First-principles data

r²SCAN predicts that cubic Mg2Si has a lowest optical-branch frequency at the BZ center (negative for an imaginary mode) of 266.6 1/cm.
PET-MAD-S 1.6 (machine-learned potential) predicts that YSi2 (Fm-3m) has a ΔHf of 0.25 eV atom⁻¹.
PBEsol predicts that Ti8AgPdZn2 (I4/mmm) (-0.5% uniaxial strain along [001]) has a density of states within about 0.4 eV of the Fermi energy of 0.761 states/eV per atom, a strain energy per atom of 0.093 meV atom⁻¹ and a σ (uniaxial, tension positive) of -0.241 GPa.
WC predicts that MnSnCl6 (P312) (remark: not the ground state) has a volume of 22.8 Å3/atom.
MACE-MPA-0 (machine-learned potential) predicts that Ti3SnN (Cmcm) has a lowest optical-branch frequency at the BZ center (negative for an imaginary mode) of 82.26 1/cm.
SevenNet-0 (machine-learned potential) predicts that Ni5Li2Sn (I4/mmm) (remark: doubtful: it relaxed to a cell whose proportions differ from the given one's by over 8%) has an elastic constant C44 of 88.87 GPa, a νH of 0.361, a polycrystalline longitudinal elastic wave velocity vl of 5.118 km s⁻¹, a polycrystalline shear wave velocity of 2.384 km s⁻¹ and a Debye temperature ΘD from the average sound velocity of 349.8 K.
PET-MAD-S 1.6 (machine-learned potential) predicts that LiBGeO4 (I-4) (biaxially strained by +0.5% in the (110) plane) has a volume of 10.0 Å3/atom. Experimentally, unstrained LiBGeO4 (I-4) has a volume of 9.99 Å³/atom (diffraction).
HISS predicts that Hf2TiNi4Ge4 (Immm) has a density of states within about 0.4 eV of the Fermi energy of 0.237 states/eV per atom.
rSCAN gives double perovskite Cs2NaYbCl6 (biaxially strained by -1.2% in the (001) plane) an electron band mass of 1.24 m_0.
HSE06+D3 predicts that C2Cl4N3P (Cmcm) (biaxially strained by +0.5% in the (001) plane) (remark: doubtful) has an electron band mass of 4.74 m_0.
PBEsol gives HgMg3S3Te (R3m) an elastic constant C33 of 79.34 GPa, an elastic constant C44 of 11.54 GPa, a νH of 0.370, a polycrystalline longitudinal elastic wave velocity vl of 4.150 km s⁻¹, a polycrystalline shear wave velocity of 1.884 km s⁻¹ and a Debye temperature ΘD from the average sound velocity of 215.1 K.
PBEsol gives Cs2NaTa3O9 (P-3m1) a calculated minimum direct band gap of 1.959 eV.
HSE06 gives Sc2In2P3F3 (C2) (uniaxial strain ε = +1.5% along [010]) a calculated minimum direct band gap of 1.404 eV, a strain energy per atom of 0.597 meV atom⁻¹ and a σ (uniaxial, tension positive) of 0.678 GPa.
SevenNet-l3i5 (machine-learned potential) gives TiNb5Al2 (P-4m2) a Hill shear modulus of 52.58 GPa, an aggregate Young's modulus Y (VRH) of 140.6 GPa, an elastic constant C11 of 221.3 GPa, an elastic constant C12 of 109.3 GPa, an elastic constant C13 of 100.2 GPa and an elastic constant C33 of 228.0 GPa.
r2SCAN+D4 predicts that Sb4Te3 (R-3m) (uniaxial strain ε = -4.5% along [11-20]) has a volume of 32.1 Å3/atom.
r²SCAN predicts that V7Cu (I4/mmm) has a bulk modulus B0 of 191 GPa.